DFT results

- CuH [P63mc]: optB86b-vdW aggregate shear modulus 33.0 GPa, Young's modulus (isotropic average) 90.1 GPa, Poisson coefficient ν in the isotropic approximation 0.367, elastic constant C$_{11}$ 157 GPa, elastic constant C$_{12}$ 92.7 GPa, elastic constant C$_{13}$ 89.9 GPa
- arcanite (potassium sulfate): BLYP aggregate shear modulus 11.1 GPa, Young's modulus (isotropic average) 28.6 GPa, Poisson coefficient ν in the isotropic approximation 0.282, elastic constant C$_{11}$ 38.9 GPa, elastic constant C$_{12}$ 12.3 GPa, elastic constant C$_{13}$ 11.2 GPa [expt.: shear modulus 17.4 GPa, Young's modulus 44.1 GPa, Poisson's ratio 0.27]
- rock-salt europium monoxide: DFT-r2SCAN aggregate shear modulus 65.6 GPa, Young's modulus (isotropic average) 163 GPa, Poisson coefficient ν in the isotropic approximation 0.242, elastic constant C$_{11}$ 217 GPa, elastic constant C$_{12}$ 48.9 GPa, elastic constant C$_{13}$ 48.9 GPa [expt.: C11 192 GPa (single crystal, 78 K, ultrasonic velocities), C12 42.5 GPa (single crystal, 78 K, ultrasonic velocities)]
- paraelectric SbSI [Pnma]: r2SCAN+D4 aggregate shear modulus 10.7 GPa, Young's modulus (isotropic average) 27.0 GPa, Poisson coefficient ν in the isotropic approximation 0.260, elastic constant C$_{11}$ 27.4 GPa, elastic constant C$_{12}$ 8.5 GPa, elastic constant C$_{13}$ 8.1 GPa
- cubic barium stannate [Pm-3m]: revPBE aggregate shear modulus 84.2 GPa, Young's modulus (isotropic average) 206 GPa, Poisson coefficient ν in the isotropic approximation 0.224, elastic constant C$_{11}$ 232 GPa, elastic constant C$_{12}$ 70.6 GPa, elastic constant C$_{13}$ 70.6 GPa [expt.: shear modulus 99.9 GPa (cubic, ceramic, 298 K, about 95% dense), Young's modulus 244 GPa (ceramic, 298 K, 95% dense), Poisson's ratio 0.22 (cubic, ceramic, 298 K, about 95% dense, derived from measured E and G)]
- w-aluminum nitride: optB86b-vdW aggregate shear modulus 122 GPa, Young's modulus (isotropic average) 303 GPa, Poisson coefficient ν in the isotropic approximation 0.245, elastic constant C$_{11}$ 380 GPa, elastic constant C$_{12}$ 133 GPa, elastic constant C$_{13}$ 101 GPa [expt.: shear modulus 127 GPa (typical polycrystalline ceramic, density 3.23 g/cm3), Young's modulus 320 GPa (ceramic, hot isostatically pressed), Poisson's ratio 0.239 (wurtzite), C11 410 GPa, C12 149 GPa (wurtzite, 298 K), C13 99 GPa]
- huanzalaite (magnesium tungstate): r2SCANh aggregate shear modulus 68.9 GPa, Young's modulus (isotropic average) 180 GPa, Poisson coefficient ν in the isotropic approximation 0.304, elastic constant C$_{11}$ 238 GPa, elastic constant C$_{12}$ 103 GPa, elastic constant C$_{13}$ 105 GPa
- YAG (Y3Al5O12) [Ia-3d]: DFT-r2SCAN aggregate shear modulus 114 GPa, Young's modulus (isotropic average) 284 GPa, elastic constant C$_{11}$ 338 GPa, elastic constant C$_{12}$ 114 GPa, elastic constant C$_{13}$ 114 GPa, elastic constant C$_{33}$ 338 GPa [expt.: shear modulus 113 GPa, Young's modulus 280 GPa (garnet, single crystal, average from measured elastic constants, Brillouin scattering), C11 333 GPa (cubic), C12 106.4 GPa (single crystal)]